First-principles data

When perovskite gadolinium manganite is calculated with r²SCAN+U, the maximum magnetic moment on an individual atom is 6.85 Bohr magnetons, the magnetic polarization J is 0.60 T and the magnetic energy difference ΔE = E_other − EFM (lowest-energy other order) is -11 meV per magnetic atom.
Experimentally, ErFe4B (P6/mmm) has a saturation moment per atom of 0.347 μB (CeCo4B type, 4.2 K). We ran r2SCAN on ErFe4B in #191 (remark: 4f moments left out) and found that its maximum magnetic moment on an individual atom is 2.78 Bohr magnetons, its magnetic polarization J is 1.26 T, its abs((N_↑ − N_↓)/(N_↑ + N_↓)) at EF is 9 % and its magnetic energy difference ΔE = E_other − EFM (lowest-energy other order) is 26 meV per magnetic atom.
When Zr3MnOs2 in #123 is calculated with r2SCAN (remark: the magnetic order is undecided), the maximum magnetic moment on an individual atom is 3.39 Bohr magnetons, the magnetic polarization J is 0.23 T, the abs((N_↑ − N_↓)/(N_↑ + N_↓)) at EF is 26 % and the magnetic energy difference ΔE = E_other − EFM (lowest-energy other order) is 1 meV per magnetic atom.
We ran r²SCAN+rVV10 on Sc4Sb3 in #220 and found that its maximum magnetic moment on an individual atom is 0.47 Bohr magnetons, its magnetic polarization J is 0.21 T, its abs((N_↑ − N_↓)/(N_↑ + N_↓)) at EF is 20 % and its magnetic energy difference ΔE = E_other − EFM (lowest-energy other order) is 21 meV per magnetic atom.
Measurements on Y2Co17 (R-3m) find a saturation magnetisation of 1.26 T (Th2Zn17 type). When rhombohedral Y2Co17 is calculated with r2SCAN, the maximum magnetic moment on an individual atom is 1.96 Bohr magnetons, the magnetic polarization J is 1.40 T, the abs((N_↑ − N_↓)/(N_↑ + N_↓)) at EF is 65 % and the magnetic energy difference ΔE = E_other − EFM (lowest-energy other order) is 100 meV per magnetic atom.
We ran r2SCAN on Nb6Cu7 in #166 and found that its maximum magnetic moment on an individual atom is 0.67 Bohr magnetons, its magnetic polarization J is 0.14 T, its abs((N_↑ − N_↓)/(N_↑ + N_↓)) at EF is 3 % and its magnetic energy difference ΔE = E_other − EFM (lowest-energy other order) is 33 meV per magnetic atom.
We ran r²SCAN+rVV10 on Ta2VSe6 in #12 and found that its maximum magnetic moment on an individual atom is 1.94 Bohr magnetons, its magnetic polarization J is 0.00 T, its abs((N_↑ − N_↓)/(N_↑ + N_↓)) at EF is 0.00 % and its magnetic energy difference ΔE = E_other − EFM (lowest-energy other order) is -98 meV per magnetic atom.
We ran r²SCAN+U on NaFeSnO4 in #62 and found that its maximum magnetic moment on an individual atom is 4.00 Bohr magnetons, its magnetic polarization J is 0.00 T and its magnetic energy difference ΔE = E_other − EFM (lowest-energy other order) is -4 meV per magnetic atom.
Experiment gives HoMn6Sn6 (P6/mmm) an ordered moment of 8.43 μB (for Ho, quoted experimental value) and a saturation moment per atom of 0.2508 μB (10 K, magnetization). We ran r2SCAN on HoMn6Sn6 in #191 (remark: 4f moments left out; the magnetic order is undecided) and found that its maximum magnetic moment on an individual atom is 3.64 Bohr magnetons, its magnetic polarization J is 0.00 T, its abs((N_↑ − N_↓)/(N_↑ + N_↓)) at EF is 0.00 % and its magnetic energy difference ΔE = E_other − EFM (lowest-energy other order) is -3 meV per magnetic atom.
As measured, NaCrS2 (R-3m) has an ordered moment of 2.48 μB (for Cr, powder neutron diffraction). We ran r2SCAN on O3-type NaCrS2 in R-3m (remark: the magnetic order is undecided) and found that its maximum magnetic moment on an individual atom is 2.82 Bohr magnetons, its magnetic polarization J is 0.49 T and its magnetic energy difference ΔE = E_other − EFM (lowest-energy other order) is 0.0 meV per magnetic atom.
We ran r2SCAN on Zr6Co16Zn7 in #225 and found that its maximum magnetic moment on an individual atom is 1.43 Bohr magnetons, its magnetic polarization J is 0.00 T, its abs((N_↑ − N_↓)/(N_↑ + N_↓)) at EF is 0.00 % and its magnetic energy difference ΔE = E_other − EFM (lowest-energy other order) is -13 meV per magnetic atom.
When Gd3SbO7 in #63 is calculated with r2SCAN (remark: the magnetic order is undecided), the maximum magnetic moment on an individual atom is 6.88 Bohr magnetons, the magnetic polarization J is 0.00 T and the magnetic energy difference ΔE = E_other − EFM (lowest-energy other order) is -3 meV per magnetic atom.
When Mn2Ga3 in #164 is calculated with r2SCAN (remark: the magnetic order is undecided), the maximum magnetic moment on an individual atom is 3.40 Bohr magnetons, the magnetic polarization J is 0.96 T, the abs((N_↑ − N_↓)/(N_↑ + N_↓)) at EF is 29 % and the magnetic energy difference ΔE = E_other − EFM (lowest-energy other order) is 0.0 meV per magnetic atom.
We ran r²SCAN+U on Na5Co3F12 in P-62m (remark: the magnetic order is undecided) and found that its maximum magnetic moment on an individual atom is 2.81 Bohr magnetons, its magnetic polarization J is 0.49 T, its abs((N_↑ − N_↓)/(N_↑ + N_↓)) at EF is 100 % and its magnetic energy difference ΔE = E_other − EFM (lowest-energy other order) is 0.0 meV per magnetic atom.
We ran r2SCAN on Fe2Ge in P-62m and found that its maximum magnetic moment on an individual atom is 2.65 Bohr magnetons, its magnetic polarization J is 1.38 T, its abs((N_↑ − N_↓)/(N_↑ + N_↓)) at EF is 54 % and its magnetic energy difference ΔE = E_other − EFM (lowest-energy other order) is 12 meV per magnetic atom.
When CrBr3 (R-3) is measured, the saturation magnetisation is 0.339 T (0 K). When CrBr3 (rhombohedral layered, R-3) is measured, the ordered moment is 2.74 μB (for Cr, 6 K, neutron powder diffraction). When chromic bromide in #193 is calculated with r²SCAN+U+rVV10, the maximum magnetic moment on an individual atom is 2.85 Bohr magnetons, the magnetic polarization J is 0.00 T and the magnetic energy difference ΔE = E_other − EFM (lowest-energy other order) is -33 meV per magnetic atom.